{"compound": "AuLi₇O₄", "space_group": "R3̄m", "method": "DFT-PBE", "direction-averaged hole mass m_h (harmonic mean) [m₀]": 2.215}
{"compound": "WNbS2Te2", "space_group": "P-6m2", "method": "PBE+D3(BJ)", "mass density [g/cc]": 7.976, "mean NN distance [Å]": 2.612, "lattice constant a [Å]": 3.280, "length of lattice vector c [Å]": 13.32, "average Nb-site bond length (6 nearest neighbors) [Å]": 2.786}
{"compound": "CdZn₂O₃", "space_group": "Imm2", "method": "DFT-PBEsol", "longest Zn–neighbour distance in the first coordination sphere [Å]": 1.984}
{"compound": "BaTiO3", "space_group": "Amm2", "system": "-0.8% biaxial strain in the (001) plane", "method": "rigid-ion Morse (force field)", "remark": "doubtful", "E_strain [meV per atom]": 1.817, "avg. in-plane stress (+ = tension) [GPa]": -2.878}
{"compound": "Ca2ZrTiO6", "space_group": "P4/mmm", "method": "AM05", "theoretical band-gap energy [eV]": 1.54}
{"compound": "CuAl₇", "space_group": "C2/m", "method": "DFT-PBEsol", "density of electronic states g(E) within roughly 0.2 eV on either side of the Fermi level [states/eV per atom]": 0.376}
{"compound": "Al4P2AsSb", "space_group": "P-42m", "method": "DFT-HSE06", "theoretical minimum direct energy gap [eV]": 1.196}
{"compound": "ScAl₃O₆", "space_group": "Cm", "system": "+1% biaxial strain in the (100) plane", "method": "rigid-ion Morse (force field)", "V/N [A^3/atom]": 10.0}
{"compound": "wurtzite AlN", "space_group": "P63mc", "system": "-1% biaxial strain in the (10-10) plane", "lab value": "unstrained AlN (P63mc): volume 10.43 Å³/atom (diffraction)", "method": "PW91", "V/N [A^3/atom]": 10.5}
{"compound": "V₈N₅", "space_group": "Cmmm", "method": "DFT-PBE", "mass density [g/cc]": 6.072, "mean NN distance [Å]": 2.004, "lattice constant a [Å]": 5.680, "lattice parameter b [Å]": 8.065, "length of lattice vector c [Å]": 5.703, "avg. 1NN shell distance (V site) [Å]": 2.013}
{"compound": "Fe₃Co₈Pd", "space_group": "P2/m", "system": "+2% biaxial strain in the (010) plane", "method": "DFT-PBEsol", "density of electronic states g(E) within roughly 0.4 eV on either side of the Fermi level [states/eV per atom]": 1.112, "spin polarization near the Fermi level [%]": -50.22, "maximum local spin moment [Bohr magnetons]": 2.640, "E_strain [meV per atom]": 5.836, "avg. in-plane stress (+ = tension) [GPa]": 3.848}
{"compound": "LaYO3", "space_group": "P3m1", "method": "SevenNet-l3i5+D3(BJ) (machine-learned potential)", "lowest optical phonon frequency at Γ (imaginary shown as negative) [1/cm]": 113.1}
{"compound": "KAgAlF5", "space_group": "Pmmm", "system": "+2.25% shear strain between [001] and [100]", "method": "PBE+D3", "E_strain [meV per atom]": 0.623, "shearing stress [GPa]": 0.295}
{"compound": "BiSb3Se4Te2", "system": "sheet, +1.6% biaxial strain in its plane", "method": "DFT-PBEsol", "theoretical band-gap energy [eV]": 0.66}
{"compound": "WSiC₂", "space_group": "P3m1", "method": "DFT-r2SCAN", "elastic tensor component C33 [GPa]": 539.3, "elastic tensor component C44 [GPa]": 52.70, "ν_VRH": 0.328, "polycrystalline longitudinal sound velocity [km/s]": 6.609, "transverse wave speed c_T in a polycrystalline solid [km/s]": 3.343, "Debye temperature Θ_D from the average sound velocity [K]": 494.5}
{"compound": "Cs₅Sr₂As₃", "space_group": "I4/mmm", "method": "DFT-PBE", "mass density [g/cc]": 4.075, "mean NN distance [Å]": 3.587, "lattice constant a [Å]": 5.703, "length of lattice vector c [Å]": 26.67, "avg. 1NN shell distance (Cs site) [Å]": 3.941}